Computed values

Compound	Space group	Case	Method	Remark	Result	measured
Fe2CoMn2	No. 107	-	PET-OMat-S (machine-learned potential)	without LO-TO splitting	top zone-centre optical mode 273 cm^-1	-
YNbO4	No. 44	-	PBE	doubtful	orientationally averaged effective hole mass (harmonic average) 4.934 m_e	-
Ta2Nb2TiN5	No. 12	-	PBEsol	-	D_calc 10.74 g/cm^3; ⟨d_NN⟩ 2.143 angstrom; a-axis length 10.15 angstrom; unit cell dimension b 3.060 angstrom; cell length c 7.635 angstrom; angle β between the conventional lattice vectors a and c 119.8 degrees	-
ordered Cd0.25Zn0.75Se	No. 215	-	PBEsol	-	formation energy -0.63 eV per atom	-
ordered Sn0.5Si0.5O2	No. 5	-	SevenNet-0 (machine-learned potential)	-	frequency of the lowest Γ-point optical mode (negative values denote imaginary frequencies) -26.07 cm^-1	-
AuSn	No. 166	-	PBEsol	-	mean density of states in a window of roughly ±0.2 eV centred on E_F 0.413 states/eV per atom; Fermi velocity averaged over the Fermi surface 13.51 10⁵ m/s; Hill shear modulus 15.72 GPa; VRH Young's modulus 43.91 GPa; total-energy difference E − E_P63/mmc 60.58 meV per atom	AuSn (P63/mmc): Young's modulus 87 GPa (nanoindentation)
Fe8Co5Ni3	No. 10	biaxial ε_∥ = -1.6%, (001) plane	PBE	-	average volume per atom 11.3 A^3/atom	-
Sn3HfTi2O9	No. 99	-	PBE	-	frequency of the lowest Γ-point optical mode (negative values denote imaginary frequencies) -41.51 cm^-1	-
In3PAsSb	No. 44	-	r2SCAN	-	Debye temperature from elastic constants 241.8 K	-
In3Al2BN6	No. 157	-0.5% strain applied along the [0001] axis	PBEsol	-	computed band gap 0.83 eV	-
AlB2Sb3	No. 42	-	rev-vdW-DF2	-	average volume per atom 25.4 A^3/atom	-
Nb2W3	Fmmm	-3% biaxial strain in the (001) plane	AM05	-	mean density of states in a window of roughly ±0.2 eV centred on E_F 0.487 states/eV per atom; strain energy 42.27 meV per atom; mean in-plane stress (negative in compression) -14.66 GPa	-